DFT results

PBEsol+D3(BJ) gives Ge3Si3N8 [R3] a calculated band gap of 3.09 eV.

DFT (LDA) predicts that Cs3RbCl4 [Cmmm] (+2% uniaxial strain along [010], other dimensions held) has a calculated band gap of 4.47 eV.

rSCAN predicts that InAlPSb [P3m1] (on the lattice of InAlAsSb) has a calculated band gap of 0.23 eV.

PBEsol0 predicts that Mo2Se3Te [P3m1] (-1.6% biaxial strain in the (0001) plane) has a calculated band gap of 1.73 eV. Experiment gives Mo2Se3Te (alloy, P63/mmc) an optical gap of 1.42 eV (1 layer, photoluminescence peak).

DFT (LDA) predicts that PtZn [P63/mmc] has a calculated band gap of 0.00 eV.

HSE03 predicts that Sc2GaAlO6 [P-6m2] has a calculated band gap of 4.72 eV.

DFT-PBEsol gives W4CoNi [R-3m] (at 9 GPa) a calculated band gap of 0.00 eV.

GW (G0W0 from PBE) gives alpha-CsPbBr3 (+0.75% biaxial strain in the (001) plane) a calculated band gap of 2.24 eV.